DFT results

Q: What does r²SCANh give for HfZrS2Se2 (P3m1)?
A: The calculated direct band gap is 2.003 eV.

Q: What does optB88-vdW give for AgSbSn2O6 (R3) (remark: doubtful: it relaxed to a cell whose proportions differ from the given one's by over 8%)?
A: The formation energy per atom is -1.35 eV per atom.

Q: What does PBE give for monoclinic Cu2 Sn1 Te3 (Cc, No. 9)?
A: The average volume per atom is 29.6 Å³ per atom.

Q: What does PBE+D3(BJ) give for monoclinic Mo1 S1 Te1 (Cm, No. 8) (under uniaxial strain of +4.5% in the [001] direction)?
A: The first-shell S bond distance (max.) is 2.424 Å and the ⟨ε_⊥⟩ is -1.247 %.

Q: What does LDA give for CuAu-I ordered InGaAs2 (P-4m2)?
A: The lowest zone-center optical phonon frequency (negative if imaginary) is 56.09 cm⁻¹.

Task: estimate the PBE result for monoclinic Mg1 N8 Si2 Sn2 Zn3 (C2, No. 5) (under uniaxial strain of +2.4% in the [100] direction).
Answer: first-shell Sn bond distance (max.) 2.092 Å and ⟨ε_⊥⟩ -0.686 %

Task: estimate the r²SCAN+D3(BJ) result for demicheleite-(Br) (BiSBr) (Pnma) (+0.75% uniaxial strain along [010]).
Answer: average volume per atom 27.4 Å³ per atom
Measurements on unstrained BiSBr (Pnma) find a volume of 26.00 Å³/atom (diffraction).

Q: What does GFN1-xTB (tight binding) give for 3C-SiC (F-43m) (+0.5% biaxial strain in the (001) plane) (remark: without LO-TO splitting)?
A: The maximum zone-center phonon frequency (no LO-TO splitting) is 681 cm⁻¹.
When unstrained SiC (3C (zinc blende), F-43m) is measured, the highest zone-centre phonon is 797.5 cm⁻¹ (292 K, FTIR reflectance).

Q: What does SevenNet-0+D3(BJ) (machine-learned potential) give for monoclinic Hf1 O8 Ti3 (P2/c, No. 13) (P2/c-ordered, unlike-pair fraction 25%)?
A: The average volume per atom is 12.2 Å³ per atom.

Task: estimate the PBEsol result for trigonal C5 Ge1 (P3m1, No. 156) (+2.4% (0001) biaxial strain).
Answer: out-of-plane strain ε_⊥ for the (0001) orientation -0.500 %

Q: What does PET-MAD-S 1.6 (machine-learned potential) give for monoclinic Cl2 La2 P2 Sr1 (Cc, No. 9)?
A: The Voigt–Reuss–Hill shear modulus is 21.27 GPa, the Young's modulus (Voigt–Reuss–Hill average) is 54.36 GPa, the Poisson's ratio ν_H in the Hill approximation is 0.278, the longitudinal acoustic velocity (polycrystalline average) is 3.958 km/s, the v_t (polycrystal) is 2.196 km/s and the Debye temperature derived from elastic moduli is 243.3 K.

Task: estimate the GLLB-SC result for an ultrathin sheet of As2 Te3.
Answer: CBM effective mass 0.98 m0

Q: What does r2SCAN give for tetragonal SrC2 (I4/mmm)?
A: The lowest zone-center optical phonon frequency (negative if imaginary) is 197.8 cm⁻¹.

Task: estimate the PBE result for hexagonal Al1 Ga3 (P-6m2, No. 187).
Answer: average volume per atom 18.4 Å³ per atom

Q: What does PBE give for orthorhombic Hf1 Se4 Sn1 (Imma, No. 74)?
A: The formation energy per atom is -0.79 eV per atom.

Q: What does PBEsol give for hexagonal N1 W1 (P6_3mc, No. 186)?
A: The cell parameter a is 2.886 Å, the unit-cell edge length c is 6.412 Å, the density ρ is 14.20 g cm⁻³, the average nearest-neighbor distance ⟨d_NN⟩ is 1.990 Å, the shortest center-to-vertex distance in the N coordination polyhedron is 1.990 Å and the first-shell N bond distance (max.) is 2.063 Å.
As measured, N1 W1 (hexagonal, P-6m2) has a density of 15940 kg/m³.

Task: estimate the r²SCAN+rVV10 result for monoclinic C2 Fe1 N2 O2 (C2/m, No. 12) (remark: doubtful).
Answer: hole effective mass m_h* harmonically averaged over directions 4.297 m0

Task: estimate the PBEsol result for monoclinic O14 Sc1 Ta2 Y5 (C2/m, No. 12).
Answer: calculated direct band gap 3.449 eV

Task: estimate the SCAN result for half-Heusler LuNiBi (remark: doubtful: the gap is so narrow that the bands may be crossed or inverted).
Answer: calculated direct band gap 0.111 eV

Q: What does PBE+D4 give for orthorhombic Al2 As2 Bi1 In2 Sb1 (Pmm2, No. 25)?
A: The formation energy per atom is -0.10 eV per atom.

Task: estimate the PBE+D3(BJ) result for an ultrathin sheet of Cd1 I2.
Answer: IP 6.23 eV

Q: What does LAK give for hexagonal Mo2 N7 W5 (P-6m2, No. 187)?
A: The average volume per atom is 10.4 Å³ per atom.

Task: estimate the MEAM (force field) result for PtCu (Pm-3m) (at 12 GPa).
Answer: average volume per atom 12.1 Å³ per atom

Q: What does PBEsol give for tetragonal K1 O6 Sc1 Sn2 (P4/mmm, No. 123) (under an applied pressure of 4 GPa)?
A: The cell parameter a is 3.944 Å, the unit-cell edge length c is 7.974 Å, the density ρ is 5.589 g cm⁻³, the average nearest-neighbor distance ⟨d_NN⟩ is 2.132 Å, the shortest center-to-vertex distance in the O coordination polyhedron is 1.986 Å and the first-shell O bond distance (max.) is 2.007 Å.

Task: estimate the PBE result for Ba3Zr2S4Te3 (I4mm) (at 6 GPa).
Answer: density of electronic states g(E) within roughly 0.4 eV on either side of the Fermi level 0.155 states/eV per atom

Q: What does LDA give for an ultrathin sheet of S6 V1 Y1 (remark: not the ground state; doubtful)?
A: The density of electronic states g(E) within roughly 0.2 eV on either side of the Fermi level is 0.314 states/eV per atom.

Task: estimate the PBEsol result for hexagonal Al2 Hf1 Pd2 Zr1 (P-62m, No. 189) (lattice fixed to that of HfZrNi2Al2).
Answer: density of electronic states g(E) within roughly 0.4 eV on either side of the Fermi level 0.463 states/eV per atom

Q: What does HSE06@PBE give for hexagonal Li3 N1 (P6/mmm, No. 191) (under uniaxial strain of -0.5% in the [0001] direction)?
A: The calculated direct band gap is 2.339 eV.

Task: estimate the PBEsol result for Mg2TiSiO6 (R3) (-3.6% uniaxial strain along [0001]).
Answer: calculated direct band gap 3.409 eV

Task: estimate the AM05 result for trigonal S (P3_221, No. 154) (remark: doubtful: it relaxed to a cell whose proportions differ from the given one's by over 8%).
Answer: Voigt–Reuss–Hill shear modulus 4.48 GPa, Young's modulus (Voigt–Reuss–Hill average) 11.02 GPa, elastic stiffness coefficient c11 2.01 GPa, elastic stiffness coefficient c12 0.44 GPa and elastic stiffness coefficient c13 1.56 GPa
When S (Fddd) is measured, the Young's modulus is 19.4 GPa. When S (orthorhombic, Fddd) is measured, the shear modulus is 5.3 GPa (single crystal, 298 K, isotropic aggregate value).

Task: estimate the rev-vdW-DF2 result for monoclinic Mo2 N4 Nb1 Zr1 (P2/m, No. 10) (remark: doubtful: it includes the strain energy of another functional's geometry).
Answer: formation energy per atom -0.95 eV per atom

Q: What does PBEsol give for hexagonal As2 Mo1 Sc1 (P-6m2, No. 187) (under an applied pressure of 7.5 GPa)?
A: The average volume per atom is 17.1 Å³ per atom.